Simulation summary

| Compound | Symmetry | System | Theory | Remark | Result | lab value |
|---|---|---|---|---|---|---|
| Ba2CdAs2 | Ibam | - | DFT-PBEsol | - | V/N 31.8 Å3/atom | Ba2CdAs2 (Cmc21): volume 32.18 Å³/atom (150 K, diffraction) |
| cubic LiTaRuSi | F-43m | neutral silicon vacancy, 32 atoms per supercell, pure elements as reference | TPSS | doubtful: it includes the strain energy of another functional's geometry | ΔE$_{f}$ 5.12 eV | - |